Crystal & Space group & System & Method & Volume [Å³/atom] & measured \\
\hline
BaS2 & I4/mmm & - & DFT-PBEsol & 27.3 & BaS2 (C2/c): volume 29.04 Å³/atom (diffraction) \\
tetragonal Nb3 W1 & P4/mmm, no. 123 & biaxially strained by +1.6% in the (100) plane & DFT-r2SCAN & 17.5 & - \\
LiLa2ZnGa2 & P-6m2 & - & DFT-PBE & 24.1 & - \\
monoclinic Co3 Fe2 Ni6 Pt1 & Pm, no. 6 & biaxially strained by +2% in the (010) plane & DFT-PBEsol & 11.1 & - \\